SrTa2O6 (P-31m, no. 162) by MS0 → structural energy difference relative to the P4/mmm form -2.88 meV per atom
ZnTlF6 (P-1), on the lattice of HgTlF6 by r2SCAN+D3(BJ) → near-Fermi-level density of states (DOS, window half-width ≈ 0.2 eV) 0.561 states/eV per atom
Hf4CuGa (I422, no. 97) by DFT (PBEsol) → volume per atom 18.5 A^3/atom
orthorhombic Sb2S3, -1% axial strain in the [001] direction by HSE06+D3 → a-axis lattice constant 11.59 Å, lattice parameter b 3.818 Å, cell parameter along the c axis 11.08 Å, theoretical density 4.603 g/cm^3, average nearest-neighbour interatomic distance 2.488 Å, shortest bond length from Sb to its first coordination sphere 2.448 Å; vs expt.: Sb2S3 (Pnma): a = 11.284, b = 3.822, c = 11.203 Å (diffraction, on the paper's own axes); unstrained Sb2S3 (orthorhombic, Pnma): density = 4.6 g/cm³
InCu2Sn4 (R-3m, no. 166), (11-20) plane strained biaxially by +1% by HSE12 → volume per atom 23.3 A^3/atom
TaNb5As2P4 (Imm2), -1% biaxial strain in the (001) plane by PET-OMAD-S (machine-learned potential) → lowest zone-centre optic mode frequency (negative when imaginary) 55.43 cm-1
Li2TlI3 (P-4m2, no. 115) by PET-MAD-S 1.6 (machine-learned potential) → lowest zone-centre optic mode frequency (negative when imaginary) 19.31 cm-1
CsSnSe3 (P-1, no. 2) by DFT (r2SCAN) (remark: without LO-TO splitting) → top zone-centre optical mode 249 cm-1
ZrPd5Ga (P4/mmm, no. 123) by DFT (r2SCAN) → volume per atom 16.1 A^3/atom
cubic KTaO3, initial space group P4mm by DFT (PBEsol) → theoretical density 7.032 g/cm^3, average nearest-neighbour interatomic distance 2.158 Å, a-axis lattice constant 3.985 Å, smallest separation between any tantalum atom and another atom 1.993 Å; vs expt.: density = 7.012 g/cm³ (cubic perovskite), a = 3.986 Å (perovskite)
YZrTe (P4/nmm) by MACE-MPA-0 (machine-learned potential) → lowest zone-centre optic mode frequency (negative when imaginary) 67.18 cm-1
β-MoB (Cmcm, no. 63), (100) plane strained biaxially by +2.4% by hybrid DFT (HSE06) → volume per atom 10.5 A^3/atom; vs expt.: unstrained MoB (I41/amd): volume = 10.23 Å³/atom (diffraction)
CdZn3SeS3 (Amm2, no. 38) by hybrid DFT (HSE06) → calculated bandgap 2.14 eV
NaHg2GaS4 (I-42m, no. 121), in the unit cell of AgHg2GaS4 by hybrid DFT (HSE06) → calculated min. direct gap 1.897 eV
CdHg2Se2Te (Cmc21, no. 36) by PBEsol+D3(BJ) → calculated bandgap 0.00 eV
AuAgIn3Sn (Pmm2), at 1.5 GPa by DFT (r2SCAN) → near-Fermi-level density of states (DOS, window half-width ≈ 0.2 eV) 0.347 states/eV per atom